Q: What does r2SCAN+U give for MgNiAs2O6 [P1]?
A: The formation energy per atom is -1.73 eV atom⁻¹.

Q: What does the RPA on formation and cohesion (on r2SCAN's orbitals) give for rhombohedral CoRaF$_6$ [R$\bar{3}$m]?
A: The cohesive energy in the random-phase approximation is 3.87 eV atom⁻¹.

Q: What does a photovoltaic cell's simulation (drift-diffusion, with HSE06's gap and AMSET on r2SCAN's bands) give for monoclinic ScEr$_3$S$_6$ [P2$_1$/m]?
A: The monochromatic cell efficiency η at 450 nm is 35.7 %, the FF under 450 nm laser irradiation is 82 %, the short-circuit current density J$_{sc}$ normalized to laser irradiance at 450 nm is 330 mA/W and the open-circuit photovoltage under laser excitation at 450 nm is 1.32 V.

In the lab, Mg2SiO4 (Pnma) shows a formation enthalpy of -2176.9 kJ/mol, or -3.2232 eV/atom (single crystal, 298.15 K, HF solution calorimetry).
Task: estimate the r2SCAN+rVV10 result for α-Mg$_2$SiO$_4$.
Answer: formation energy per atom -3.13 eV atom⁻¹

Q: What does DFT-r2SCAN give for Y2SeS2 [Pnma]?
A: The volume per atom is 22.7 Å3/atom.

Q: What does DFT-r2SCAN give for triclinic V$_2$Si$_2$O$_7$ [P$\bar{1}$]?
A: The magnetic moment per atom is 0.00 μ_B/atom.

Task: estimate the r2SCAN+rVV10 result for SrHgSn [P63mc].
Answer: formation energy per atom -0.67 eV atom⁻¹

Task: estimate the DFT-HSE06 result for cubic HfK$_2$F$_6$ [Fm$\bar{3}$m].
Answer: calculated E$_g$^dir 9.32 eV

In the lab, YLiO2 (P21/c) shows a volume of 12.87 Å³/atom (diffraction).
Task: estimate the DFT-r2SCAN result for tetragonal YLiO$_2$ [P4/nmm].
Answer: volume per atom 12.3 Å3/atom

Task: estimate the DFT-r2SCAN result for orthorhombic La$_4$O$_4$Se$_3$ [Amm2].
Answer: bulk modulus B 81 GPa

Task: estimate the DFT-HSE06 result for rhombohedral AlCdSbS [R3m].
Answer: calculated electronic band gap 1.05 eV

As measured, V4O7 (P-1) has a band gap of 0.15 eV.
Q: What does DFT-HSE06 give for V4O7 [P-1]?
A: The calculated electronic band gap is 1.95 eV.

Task: estimate the DFT-HSE06 result for monoclinic Zn$_4$Ag$_2$Sr$_9$O$_{14}$ [C2/m].
Answer: formation energy per atom -2.15 eV atom⁻¹

Q: What does DFT-r2SCAN give for Mg2Cd3TeS4 [P21]?
A: The bulk modulus B is 55 GPa.

When Mo2AlNaO8 (C2/c) is measured, the density is 3.638 g/cm³ (monoclinic, theoretical density from crystal structure).
Q: What does DFT-r2SCAN give for monoclinic Mo$_2$AlNaO$_8$ [C2/c]?
A: The volumetric mass density is 3.66 g/cm3, the formation energy with respect to competing phases is -2 meV per atom and the energy of cohesion is 5.63 eV atom⁻¹.

Task: estimate the r2SCAN+rVV10 result for tetragonal BeNa$_3$H$_5$ [I4/mcm].
Answer: volume per atom 10.7 Å3/atom